DFT results

Formula  Symmetry  System  Theory  Remark  Result  measured
LaCl3  P-3  selenium atom occupying a chlorine lattice site, 1 in 18  WC  -  computed largest energy gap near the Fermi level 2.202 eV; computed energy separation between the highest filled and lowest empty states 0.430 eV  undoped LaCl3 (P63/m): band gap = 7.0 eV
ordered Ge2Sn0.5Si0.5N4  R3m  neutral vacancy on the nitrogen sublattice (next to 3 Ge and 1 Sn), 28-atom cell  DFT-LDA  -  computed largest energy gap near the Fermi level 0.262 eV; computed energy separation between the highest filled and lowest empty states 0.000 eV  -
Sn2GeSeTe2  Cm  iodine atom occupying a tellurium lattice site (site 2 of 4), 12.5% I  DFT-LDA  -  computed largest energy gap near the Fermi level 0.228 eV; computed energy separation between the highest filled and lowest empty states 0.000 eV  -
MgCdTe2  R3m  V substituting for Cd, under +0.75% of biaxial strain in the (0001) plane ({111} on the underlying cubic axes), 25% V  HSE06 hybrid DFT  doubtful  computed largest energy gap near the Fermi level 1.229 eV  -
Cd2PI  P3m1  neutral vacancy on the phosphorus sublattice, 36-atom cell  HSEsol  -  computed largest energy gap near the Fermi level 1.404 eV; computed energy separation between the highest filled and lowest empty states 0.000 eV; cell spin magnetic moment 0.999 μB; largest on-site spin moment 0.041 μB  -
anhydrite (CaSO4)  Cmcm  -  HSE06 hybrid DFT  -  computed largest energy gap near the Fermi level 8.092 eV; computed energy separation between the highest filled and lowest empty states 8.092 eV  -
HfO2  P42/nmc  silicon atom occupying a hafnium lattice site, under -3% of biaxial strain in the (001) plane, 1 in 8  HSE06 hybrid DFT  -  computed largest energy gap near the Fermi level 5.619 eV; computed energy separation between the highest filled and lowest empty states 5.619 eV  undoped HfO2 (phase not stated): band gap = 5.8 eV (approximate value)
GeSi2O6  C2  N substituting for O (site 1 of 3), 2.78% N  HSE06@PBE  doubtful  computed largest energy gap near the Fermi level 3.108 eV  -